Computed values

Formula, Symmetry, System, Theory, Remark, Result, measured
wurtzite indium monophosphide, "P6₃mc, #186", -, TASK, -, calculated band gap E_g 1.86 eV, "InP (P63mc): band gap 1.42 eV (nanostructure, 300 K, photoluminescence)"
Ti₄InAl, "P6̄m2, #187", -, WC, doubtful: it includes the strain energy of another functional's geometry, formation energy per atom -0.22 eV atom⁻¹, -
TaRhNiMn, "I4̄m2, #119", -, PBEsol+DMFT, -, calculated band gap E_g 0.00 eV, -
MnP-type PdSi, Pnma, -2.4% biaxial strain in the (100) plane, r²SCAN, -, N(E) within ~0.2 eV of E_F 0.260 states/eV per atom; ⟨σ_∥⟩ (tension positive) -5.759 GPa, -
Hg₃ZnS₂Te₂, "Pmm2, #25", -, r²SCAN, doubtful, c 12.22 Å, -
Ta₄P₄TeSe₃, "C2, #5", -, GGA-PBEsol, doubtful: it relaxed to a cell whose proportions differ from the given one's by over 8%, bulk modulus 135 GPa, -
Cd₃In₂GaP₃Se₃, "Cm, #8", under biaxial strain of -0.8% in the (010) plane, PET-OMat-S (machine-learned potential), without LO-TO splitting, highest Γ-point phonon frequency 327 cm-1, -
Cr₄Mg, "I4/m, #87", -, HSE, -, average volume per atom 12.3 Å3/atom, -
La₃Y₃Zn₃AlGa₂, "Imm2, #44", -, vdW-DF, -, average volume per atom 26.2 Å3/atom, -
Sc3Au, Pm-3n, -, GGA-PBEsol, -, formation energy per atom -0.36 eV atom⁻¹, -
Ti2W, I4/mmm, "+3% biaxial strain in the (001) plane, other dimensions held", GGA-PBEsol, -, N(E) within ~0.2 eV of E_F 1.784 states/eV per atom; average Fermi velocity 2.464 10⁵ m/s; energy difference ΔE with respect to the unstrained lattice 30.67 meV/atom; ⟨σ_∥⟩ (tension positive) 9.486 GPa, -
GaAl₂P₂As, "I4̄m2, #119", under biaxial strain of +1.5% in the (001) plane, r2SCAN+D3(BJ), -, energy difference ΔE with respect to the unstrained lattice 3.906 meV/atom; ⟨σ_∥⟩ (tension positive) 1.954 GPa, -